DFT results

rVV10 predicts that GeBi2Te4 (space group R-3m) has an atomic volume of 34 Å³ per atom. When it is measured, the volume is 29.61 Å³/atom (diffraction).
r2SCAN gives Cs1 In2 O4 Rb1 (space group No. 82) an atomic volume of 20 Å³ per atom.
MS1 gives fluorite-type platinum dialuminide (uniaxial strain ε = -2.4% along [111]) an atomic volume of 17 Å³ per atom. Experiment gives unstrained PtAl2 (Fm-3m) a volume of 17.20 Å³/atom (diffraction).
PBEsol gives MgCu2SiSeTe3 (space group Cm) an atomic volume of 26 Å³ per atom.
MACE-MPA-0 (machine-learned potential) gives SnSiO4 (space group I-4) an atomic volume of 19 Å³ per atom.
r2SCAN predicts that Mo1 W3 (space group No. 71) (+2% isotropic strain within the (010) plane) has an atomic volume of 16 Å³ per atom.
BEEF-vdW gives anti-CdCl2-type yttrium hypocarbide an atomic volume of 23 Å³ per atom. In experiments on it, the volume is 22.71 Å³/atom (diffraction).
r2SCAN+D3(BJ)-ATM predicts that Ag1 Mg2 Ti3 (space group No. 123) (remark: doubtful) has an atomic volume of 18 Å³ per atom.
vdW-DF-C09 gives Ge8SiC (space group Imm2) an atomic volume of 21 Å³ per atom.
r2SCAN+rVV10 predicts that Bi1 S1 Sb3 Te5 (space group No. 160) has an atomic volume of 32 Å³ per atom.
r2SCAN+D3(BJ)-ATM+SOC gives BaPdO3 (space group P63mc) (-1.2% uniaxial strain along [11-20]) an atomic volume of 15 Å³ per atom.
PBEsol gives layered lithium niobite (uniaxial strain ε = +3% along [11-20]) an atomic volume of 10 Å³ per atom. Measurements on unstrained LiNbO2 (P63/mmc) find a volume of 9.66 Å³/atom (diffraction).